Simulation summary

## lutetium tantalate [P2/c, monoclinic]
HSE06 results
magnetic moment per atom: 0.00 μ_B/atom

## Li8Hf3TiN8 [Pm]
r2SCAN results
magnetic moment per atom: 0.00 μ_B/atom

## YbCo2Si2 [I4/mmm, tetragonal]
r2SCAN results
remark: the magnetic order is undecided
magnetic moment per atom: 0.07 μ_B/atom
expt.: saturation moment per atom = 0.136 μB (in a saturating field, along c, 0.05 K, Faraday magnetometry)

## Ag8Mg16Ga7SnPS31 [Cm]
r2SCANh results
magnetic moment per atom: 0.00 μ_B/atom